DFT results

Formula, Symmetry, Case, Functional, Result, measured
cubic Ti3As4, "I-43d, cubic", -, HSE06, formation enthalpy -0.7 eV per atom, -
rhombohedral SnGeO3, "R-3, rhombohedral", -, rVV10, average volume per atom 15 Å³/atom, -
tetragonal HfPd2Au, "I4/mmm, tetragonal", -, PBEsol, incompressibility 196 GPa, -
tetragonal AgCdAsS4, "I-4, tetragonal", on the lattice of AgZnAsS4, HSE06, computed lowest direct bandgap 2.680 eV, -
triclinic nitrogen dioxide (NO2), "P-1, triclinic", at 2 GPa, optPBE-vdW, average volume per atom 12 Å³/atom, "NO2 (P21/c) at ambient pressure: volume 13.54 Å³/atom (228 K, diffraction)"
orthorhombic FeCuB2, "Imm2, orthorhombic", -, MACE-MPA-0 (machine-learned potential), average volume per atom 9 Å³/atom, -
Mg2CdO3, Immm, -, SevenNet-0 (machine-learned potential), formation enthalpy -2.1 eV per atom, -
LaNi2As2, P-3m1, -, PBEsol, ρ_0λ along c 14.49 10⁻¹⁶ Ω m², -
tetragonal ordered In0.75Ga0.25N, "I-42m, tetragonal", +3% biaxial strain in the (001) plane, TASK, computed VBM–CBM gap 0.6 eV, -
SrAuGe3, I4mm, -, optB88-vdW, DOS near E_F (about ±0.2 eV) 0.309 states/eV per atom, -
orthorhombic ordered W0.5Mo0.5Pt, "Pmmm, orthorhombic", -, PBEsol, DOS near E_F (about ±0.2 eV) 0.779 states/eV per atom; ⟨v_F⟩ 3.775 10⁵ m/s; Voigt–Reuss–Hill shear modulus 161.8 GPa; isotropic Young's modulus in the Voigt–Reuss–Hill (VRH) scheme 414.2 GPa; polarization-averaged intraband plasma energy 5.817 eV; ⟨ρλ⟩ (orientational average) 8.200 10⁻¹⁶ Ω m², -
wolframite-type InVO4, P2/c, +1.5% biaxial strain in the (100) plane, HSE06+BSE, binding energy of the lowest zero-momentum exciton 0.394 eV; energy of the lowest optically active exciton 2.542 eV, -